Computed values

PBEsol gives Li4BaN2 in I41/amd, #141 ((110) biaxial strain, ε = +1%) a strain normal to the (110) plane of -0.982 %.
LDA predicts that cubic BTO in Pm-3m, #221 (remark: doubtful: it includes the strain energy of another functional's geometry) has an energy relative to the P4mm structure of -0.09 meV/atom.
When unstrained LiNbO3 (ferroelectric, R3c) is measured, the optical gap is 3.78 eV (direct, optical absorption). HSE06 gives ferroelectric LN in R3c, #161 ((0001) biaxial strain, ε = -0.75%) a calculated band gap of 4.87 eV.
PET-OMat-S (machine-learned potential) gives α-zirconium monosilicide ((001) biaxial strain, ε = -1.5%) an energy relative to the unstrained cell of 7.572 meV/atom and a mean in-plane stress, positive in tension of -4.675 GPa.
PBEsol predicts that zincite (zinc(II) oxide) ((0001) biaxial strain, ε = -0.8%) has a strain normal to the (0001) plane of 0.801 %.
PBE+D3(BJ) gives a sheet of CdO (+2.4% biaxial strain in its plane) a highest zone-centre vibration of the computed cell of 435.9 cm⁻¹, an energy relative to the unstrained cell of 13.60 meV/atom and a mean in-plane stress, positive in tension of 1.696 N/m.
PBEsol predicts that HZO in Cmmm, #65 ((001) biaxial strain, ε = -1.5%) has a longest distance from Hf to its first shell of neighbours of 2.080 Å and a strain normal to the (001) plane of 1.022 %.
LDA gives AlB5N3P3 in Cm (-0.8% biaxial strain in the (001) plane) a calculated smallest direct gap of 0.981 eV.
MACE-MPA-0 (machine-learned potential) gives SnSiO4 in Cmmm (on the lattice of SnGeO4) a shear modulus (Hill average) of 97.17 GPa, a Young's modulus (Hill average) of 238.2 GPa, a Poisson's ratio (Hill average) of 0.226, a longitudinal speed of sound in a polycrystal of 7.232 km/s, a transverse speed of sound in a polycrystal of 4.305 km/s and an elastic Debye temperature of 635.6 K.
Stillinger-Weber (force field) gives Hg8SSe4Te3 in P3m1, #156 a shear modulus (Hill average) of 16.50 GPa, a Young's modulus (Hill average) of 44.45 GPa, an elastic constant C11 of 70.05 GPa, an elastic constant C12 of 38.18 GPa, an elastic constant C13 of 35.38 GPa and an elastic constant C33 of 77.18 GPa.
PBE+D3 predicts that alpha-stannous oxide in P4/nmm, #129 ((001) biaxial strain, ε = +2.4%) has an energy relative to the unstrained cell of 9.422 meV/atom and a mean in-plane stress, positive in tension of 3.320 GPa.
As measured, LaAs (Fm-3m) has a volume of 29.09 Å³/atom (diffraction). optB88-vdW gives NaCl-type lanthanum arsenide a volume of 29.9 Å³ per atom.
In the lab, PdO (P42/mmc) shows a = 3.028, c = 5.348 Å (tetragonal, powder, secondary phase in LaFe0.65Co0.3Pd0.05O3 catalyst, XRD Rietveld refinement) and a density of 8.31 g/cm³. r²SCAN gives palladinite (palladium(II) oxide) a lattice constant a of 3.055 Å, a lattice constant c of 5.372 Å, a density of 8.106 g/cm³, a mean distance to the nearest neighbour of 2.034 Å and a shortest distance from Pd to another atom of 2.034 Å.
vdW-DF predicts that FeCoNi2 in Pmm2, #25 has a magnetic moment of 1.42 μB per atom.
In experiments on Ti5Sn3 (P63/mcm), a = 8.05, c = 5.45 Å (D8_8). PBE predicts that Ti5Sn3 in P63/mcm has a lattice constant a of 8.077 Å, a lattice constant c of 5.445 Å, a density of 6.427 g/cm³, a mean distance to the nearest neighbour of 2.755 Å, a shortest distance from Sn to its first shell of neighbours of 2.765 Å and a longest distance from Sn to its first shell of neighbours of 3.237 Å.
PBE gives Zr3NiSi3 in C2/m, #12 a magnetic moment of 0.00 μB per atom.